DFT (PBEsol) predicts that NaGaSe2 in P-3m1 (remark: doubtful: two programs disagree under PBEsol) has an average κ_L at 300 K of 1.937 W/mK, a 300 K lattice thermal conductivity (LTC) transverse to the c axis of 2.208 W/mK and an isotropic average of the lattice thermal conductivity tensor at 300 K in the absence of isotopic disorder of 1.947 W/mK.
DFT (r2SCAN) gives LiGaO2 in I-42d an average κ_L at 300 K of 22.11 W/mK, a 300 K lattice thermal conductivity (LTC) transverse to the c axis of 18.45 W/mK, a κ_L,c(300 K) of 29.44 W/mK and an isotropic average of the lattice thermal conductivity tensor at 300 K in the absence of isotopic disorder of 22.66 W/mK. In experiments on LiGaO2 (Pna21), the thermal conductivity is 17 W/(m K) (single crystal, 295 K, 3-omega).
PET-OMat-S (machine-learned potential) gives InGa2P3 in Imm2 an average κ_L at 300 K of 40.01 W/mK and an isotropic average of the lattice thermal conductivity tensor at 300 K in the absence of isotopic disorder of 41.31 W/mK.
DFT (r2SCAN) gives zinc-blende GaSb in F-43m (at 3 GPa) an average κ_L at 300 K of 41.85 W/mK and an isotropic average of the lattice thermal conductivity tensor at 300 K in the absence of isotopic disorder of 43.29 W/mK. In the lab, GaSb (zincblende, F-43m) at ambient pressure shows a thermal conductivity of 0.35 W/(cm K) (300 K).
PET-OMat-S (machine-learned potential) gives zinc blende cadmium monosulfide in F-43m ((110)-plane biaxial strain: +1%) an average κ_L at 300 K of 17.17 W/mK and an isotropic average of the lattice thermal conductivity tensor at 300 K in the absence of isotopic disorder of 17.99 W/mK. When unstrained CdS (P63mc) is measured, the thermal conductivity is 20 W/(m K) (283 K, handbook value).
PET-OMAD-S (machine-learned potential) predicts that Al5P4As in I-4m2 (ε_[100] = -2.4%, uniaxial) has an average κ_L at 300 K of 38.81 W/mK, a 300 K lattice thermal conductivity (LTC) transverse to the c axis of 45.01 W/mK and an isotropic average of the lattice thermal conductivity tensor at 300 K in the absence of isotopic disorder of 38.81 W/mK.
PET-OMat-S (machine-learned potential) gives InAl2P2Sb in Cm (ε_[100] = +1.2%, uniaxial) an average κ_L at 300 K of 17.61 W/mK and an isotropic average of the lattice thermal conductivity tensor at 300 K in the absence of isotopic disorder of 17.73 W/mK.
PET-OMAD-S (machine-learned potential) gives Mg5SSe4 in Immm (at 4 GPa) an average κ_L at 300 K of 8.883 W/mK and an isotropic average of the lattice thermal conductivity tensor at 300 K in the absence of isotopic disorder of 9.113 W/mK.
DFT (r2SCAN) predicts that diamond-cubic germanium in Fd-3m has an average κ_L at 300 K of 61.33 W/mK and an isotropic average of the lattice thermal conductivity tensor at 300 K in the absence of isotopic disorder of 69.55 W/mK. In the lab, Ge (Fd-3m) shows a thermal conductivity of 59.9 W/(m K) (near room temperature).
DFT (r2SCAN) gives ScInAl2N4 in R-3m (at 5 GPa) (remark: doubtful: the k-mesh, or the interpolation on it, may be too coarse) an average κ_L at 300 K of 14.16 W/mK, a κ_L,c(300 K) of 9.151 W/mK and an isotropic average of the lattice thermal conductivity tensor at 300 K in the absence of isotopic disorder of 14.17 W/mK.
PET-MAD-S 1.6 (machine-learned potential) predicts that ScAl3N4 in Amm2 (under 20 GPa pressure) has an average κ_L at 300 K of 103.6 W/mK and an isotropic average of the lattice thermal conductivity tensor at 300 K in the absence of isotopic disorder of 103.7 W/mK.
PET-OMat-S (machine-learned potential) gives baddeleyite-type hafnium(IV) oxide ((010)-plane biaxial strain: +1%) an average κ_L at 300 K of 8.625 W/mK and an isotropic average of the lattice thermal conductivity tensor at 300 K in the absence of isotopic disorder of 8.649 W/mK. Experiment gives unstrained HfO2 (monoclinic, P21/c) a thermal conductivity of 1.14 W/(m K).
DFT (r2SCAN) gives 2H-copper aluminum dioxide an average κ_L at 300 K of 64.69 W/mK, a 300 K lattice thermal conductivity (LTC) transverse to the c axis of 57.03 W/mK, a κ_L,c(300 K) of 80.03 W/mK and an isotropic average of the lattice thermal conductivity tensor at 300 K in the absence of isotopic disorder of 65.67 W/mK. When CuAlO2 (delafossite, R-3m) is measured, the thermal conductivity is 3.5 W/(m K) (298 K) and the thermal conductivity is 3.5 W/(m K) (298 K, bulk material).
DFT (PBEsol) predicts that LuIn2Ga2N5 in Imm2 (remark: doubtful) has an average κ_L at 300 K of 38.23 W/mK and an isotropic average of the lattice thermal conductivity tensor at 300 K in the absence of isotopic disorder of 39.45 W/mK.
PET-MAD-S 1.6 (machine-learned potential) predicts that wurtzite aluminium antimonide in P6_3mc ((0001)-plane biaxial strain: -1.5%) has an average κ_L at 300 K of 41.72 W/mK, a 300 K lattice thermal conductivity (LTC) transverse to the c axis of 40.47 W/mK, a κ_L,c(300 K) of 44.21 W/mK and an isotropic average of the lattice thermal conductivity tensor at 300 K in the absence of isotopic disorder of 42.80 W/mK. As measured, unstrained AlSb (F-43m) has a thermal conductivity of 0.6 W/(cm K) (298 K, lattice part). As measured, unstrained AlSb (sphalerite, F-43m) has a thermal conductivity of 60 W/(m K) (300 K). As measured, unstrained AlSb (zincblende, F-43m) has a thermal conductivity of 57 W/(m K) (298 K).
PET-MAD-S 1.6 (machine-learned potential) predicts that In2GaN3 in P-3m1 (under 15 GPa pressure) has an average κ_L at 300 K of 12.01 W/mK, a 300 K lattice thermal conductivity (LTC) transverse to the c axis of 11.06 W/mK, a κ_L,c(300 K) of 13.92 W/mK and an isotropic average of the lattice thermal conductivity tensor at 300 K in the absence of isotopic disorder of 12.05 W/mK.
DFT (PBEsol) predicts that BeTe in F-43m has an average κ_L at 300 K of 85.51 W/mK and an isotropic average of the lattice thermal conductivity tensor at 300 K in the absence of isotopic disorder of 176.3 W/mK.
PET-OMAD-S (machine-learned potential) predicts that sodalite-type zinc monoxide has an average κ_L at 300 K of 14.50 W/mK and an isotropic average of the lattice thermal conductivity tensor at 300 K in the absence of isotopic disorder of 15.13 W/mK. In experiments on ZnO (wurtzite, P63mc), the thermal conductivity is 0.54 W/(cm K) (approximate value).
PET-OMat-S+D3(BJ) (machine-learned potential) gives AlSCl in R3m an average κ_L at 300 K of 7.258 W/mK, a 300 K lattice thermal conductivity (LTC) transverse to the c axis of 10.34 W/mK, a κ_L,c(300 K) of 1.102 W/mK and an isotropic average of the lattice thermal conductivity tensor at 300 K in the absence of isotopic disorder of 7.431 W/mK.
PET-MAD-S 1.6+D3(BJ) (machine-learned potential) predicts that Ga2AlP3 in C222 has an average κ_L at 300 K of 37.68 W/mK and an isotropic average of the lattice thermal conductivity tensor at 300 K in the absence of isotopic disorder of 38.55 W/mK.
DFT (r2SCAN) gives ZnAl2GeN4 in I-42m an average κ_L at 300 K of 77.51 W/mK, a 300 K lattice thermal conductivity (LTC) transverse to the c axis of 81.10 W/mK and an isotropic average of the lattice thermal conductivity tensor at 300 K in the absence of isotopic disorder of 85.41 W/mK.
PET-MAD-S 1.6 (machine-learned potential) predicts that Ga2AlN3 in P3m1 has an average κ_L at 300 K of 138.3 W/mK, a 300 K lattice thermal conductivity (LTC) transverse to the c axis of 153.8 W/mK, a κ_L,c(300 K) of 107.4 W/mK and an isotropic average of the lattice thermal conductivity tensor at 300 K in the absence of isotopic disorder of 155.1 W/mK.
DFT (r2SCAN) gives Be3CdSe4 in P-43m an average κ_L at 300 K of 14.28 W/mK and an isotropic average of the lattice thermal conductivity tensor at 300 K in the absence of isotopic disorder of 15.27 W/mK.
DFT (PBEsol) predicts that HgTe in F-43m (remark: doubtful) has an average κ_L at 300 K of 2.280 W/mK and an isotropic average of the lattice thermal conductivity tensor at 300 K in the absence of isotopic disorder of 2.291 W/mK. In the lab, it shows a thermal conductivity of 2.14 W/(m K) (300 K, less the electrons' part, lattice conductivity quoted from Whitsett and Nelson).
PET-OMat-S (machine-learned potential) gives carbon (C) in Fd-3m an average κ_L at 300 K of 2216 W/mK and an isotropic average of the lattice thermal conductivity tensor at 300 K in the absence of isotopic disorder of 3149 W/mK. When it is measured, the thermal conductivity is 2000 W/(m K) (diamond, 293 K).
PET-OMAD-S (machine-learned potential) gives InAlO3 in R3m (+1.5% uniaxial strain along [11-20]) an average κ_L at 300 K of 23.69 W/mK, a 300 K lattice thermal conductivity (LTC) transverse to the c axis of 25.39 W/mK, a κ_L,c(300 K) of 20.28 W/mK and an isotropic average of the lattice thermal conductivity tensor at 300 K in the absence of isotopic disorder of 23.73 W/mK.
DFT (r2SCAN) gives Y3LuNi4Sb4 in P-43m an average κ_L at 300 K of 5.854 W/mK and an isotropic average of the lattice thermal conductivity tensor at 300 K in the absence of isotopic disorder of 5.944 W/mK.
PET-MAD-S 1.6 (machine-learned potential) predicts that MgZn2O3 in I4/mmm ((001)-plane biaxial strain: +0.8%) has an average κ_L at 300 K of 11.90 W/mK, a 300 K lattice thermal conductivity (LTC) transverse to the c axis of 12.74 W/mK and an isotropic average of the lattice thermal conductivity tensor at 300 K in the absence of isotopic disorder of 12.06 W/mK.
DFT (r2SCAN) predicts that Mg4ZnO5 in Immm (-3% biaxial strain in the (010) plane) has an average κ_L at 300 K of 24.44 W/mK and an isotropic average of the lattice thermal conductivity tensor at 300 K in the absence of isotopic disorder of 25.54 W/mK.
DFT (r2SCAN) predicts that Mg4TeSe3 in Pm-3m has an average κ_L at 300 K of 3.471 W/mK and an isotropic average of the lattice thermal conductivity tensor at 300 K in the absence of isotopic disorder of 3.505 W/mK.
DFT (r2SCAN) gives KNaMg2Bi2 in P4mm an average κ_L at 300 K of 1.363 W/mK, a 300 K lattice thermal conductivity (LTC) transverse to the c axis of 1.817 W/mK, a κ_L,c(300 K) of 0.456 W/mK and an isotropic average of the lattice thermal conductivity tensor at 300 K in the absence of isotopic disorder of 1.390 W/mK.
DFT (PBEsol) gives LiF in Fm-3m (remark: doubtful) an average κ_L at 300 K of 14.36 W/mK and an isotropic average of the lattice thermal conductivity tensor at 300 K in the absence of isotopic disorder of 14.46 W/mK. In the lab, it shows a thermal conductivity of 17.6 W/(m K) (300 K).